C5 Mo2 Ta3 (Immm) ((100) biaxial strain, ε = +1%) was studied in PBE, where its unit-cell parameter a equals 3.104 Å, its b-axis length equals 4.481 Å, its cell length c equals 15.89 Å, its mass per unit volume equals 11.94 g/cm^3, its mean distance to the closest neighbouring atom equals 2.216 Å and its min. Ta–1NN distance equals 2.211 Å.
Hf1 O8 Ti3 (Cmmm) ((100) biaxial strain, ε = +1.5%) was studied in r2SCAN, where its unit-cell parameter a equals 6.518 Å, its b-axis length equals 6.701 Å, its cell length c equals 6.152 Å, its mass per unit volume equals 5.563 g/cm^3, its mean distance to the closest neighbouring atom equals 1.980 Å and its min. Ti–1NN distance equals 1.952 Å.
Experimentally, Lu2 Ni3 Si5 (Ibam) has a = 9.604, b = 11.014, c = 5.512 Å (powder, X-ray diffraction, on the paper's own axes). Within PBE, Lu2 Ni3 Si5 (Ibam) is found to have a unit-cell parameter a of 9.586 Å, a b-axis length of 10.96 Å and a cell length c of 5.573 Å.
Within PBE, O8 Si3 Sn1 (Cmmm) ((001) biaxial strain, ε = -1%) is found to have a unit-cell parameter a of 6.033 Å, a b-axis length of 6.227 Å, a cell length c of 5.737 Å, a mass per unit volume of 5.100 g/cm^3, a mean distance to the closest neighbouring atom of 1.818 Å and a min. O–1NN distance of 1.774 Å.
Within PBE, Cd5 Hg3 S7 Se1 (R3m) (+1.5% axial strain in the [0001] direction) is found to have a unit-cell parameter a of 4.218 Å, a cell length c of 84.30 Å, a mass per unit volume of 5.627 g/cm^3, a mean distance to the closest neighbouring atom of 2.593 Å, a min. S–1NN distance of 2.583 Å and a maximum first-shell S–neighbour separation r_max of 2.610 Å.
Ga1 In1 S3 (R32) was studied in PBE, where its unit-cell parameter a equals 6.450 Å, its cell length c equals 17.30 Å, its mass per unit volume equals 4.486 g/cm^3 and its mean distance to the closest neighbouring atom equals 2.511 Å.
Within PBE, a freestanding sheet of Bi2 S1 Se2 is found to have a unit-cell parameter a of 4.130 Å, a mean distance to the closest neighbouring atom of 2.895 Å and a z_max − z_min of the atomic positions of 6.860 Å.
Experimentally, NiSe (γ, millerite type, R3m) has a density of 7.114 g/cm³ (powder, X-ray). Within PBEsol, nickel selenide (Fm-3m) is found to have a unit-cell parameter a of 4.902 Å, a mass per unit volume of 7.761 g/cm^3, a mean distance to the closest neighbouring atom of 2.451 Å, a min. Se–1NN distance of 2.451 Å and a maximum first-shell Se–neighbour separation r_max of 2.451 Å.
As1 Ba1 Ge1 Ni2 (C2/m) (-1% axial strain in the [010] direction) was studied in PBEsol, where its unit-cell parameter a equals 12.11 Å, its b-axis length equals 4.106 Å, its cell length c equals 8.474 Å, its mass per unit volume equals 6.851 g/cm^3, its mean distance to the closest neighbouring atom equals 2.521 Å and its min. Ba–1NN distance equals 3.300 Å.
Co2 Mo1 Ta1 (Cmmm) was studied in PBEsol, where its unit-cell parameter a equals 5.348 Å, its b-axis length equals 7.248 Å, its cell length c equals 2.693 Å, its mass per unit volume equals 12.56 g/cm^3, its mean distance to the closest neighbouring atom equals 2.624 Å and its min. Ta–1NN distance equals 2.624 Å.
Within PBE+D3(BJ), Re4S5Se3 (Pm) (-3% biaxial strain in the (001) plane) is found to have a unit-cell parameter a of 5.577 Å, a b-axis length of 2.961 Å, a cell length c of 12.80 Å, a mass per unit volume of 8.974 g/cm^3, a mean distance to the closest neighbouring atom of 2.411 Å and a min. Re–1NN distance of 2.363 Å.
Ir1 Si2 Ti1 (P21/m) ((001) biaxial strain, ε = +2%) was studied in r2SCAN, where its unit-cell parameter a equals 4.779 Å, its b-axis length equals 4.061 Å, its cell length c equals 6.041 Å, its mass per unit volume equals 8.533 g/cm^3, its mean distance to the closest neighbouring atom equals 2.454 Å and its min. Ir–1NN distance equals 2.443 Å.
Within PBEsol, Ga3 In1 O6 (Cm) ((010) biaxial strain, ε = -0.5%) is found to have a unit-cell parameter a of 11.41 Å, a b-axis length of 3.180 Å, a cell length c of 6.716 Å, a mass per unit volume of 6.037 g/cm^3, a mean distance to the closest neighbouring atom of 1.880 Å and a min. Ga–1NN distance of 1.783 Å.
Within PBEsol, Ge1 Ni8 Si7 (Pm) is found to have a unit-cell parameter a of 5.567 Å, a b-axis length of 3.329 Å, a cell length c of 10.35 Å, a mass per unit volume of 6.399 g/cm^3, a mean distance to the closest neighbouring atom of 2.273 Å and an angle between the a and c axes of the conventional cell of 90.08 deg.
Cd4 Mn1 Se5 (R3m) (at a pressure of 2 GPa) was studied in PBEsol, where its unit-cell parameter a equals 4.228 Å, its cell length c equals 51.43 Å, its mass per unit volume equals 5.629 g/cm^3, its mean distance to the closest neighbouring atom equals 2.567 Å, its min. Mn–1NN distance equals 2.466 Å and its maximum first-shell Mn–neighbour separation r_max equals 2.520 Å.
Within PBEsol, Pt1 Ru3 (P-6m2) ((0001) biaxial strain, ε = -0.5%) is found to have a unit-cell parameter a of 2.694 Å, a cell length c of 17.38 Å, a mass per unit volume of 15.15 g/cm^3, a mean distance to the closest neighbouring atom of 2.632 Å, a min. Pt–1NN distance of 2.694 Å and a maximum first-shell Pt–neighbour separation r_max of 2.754 Å.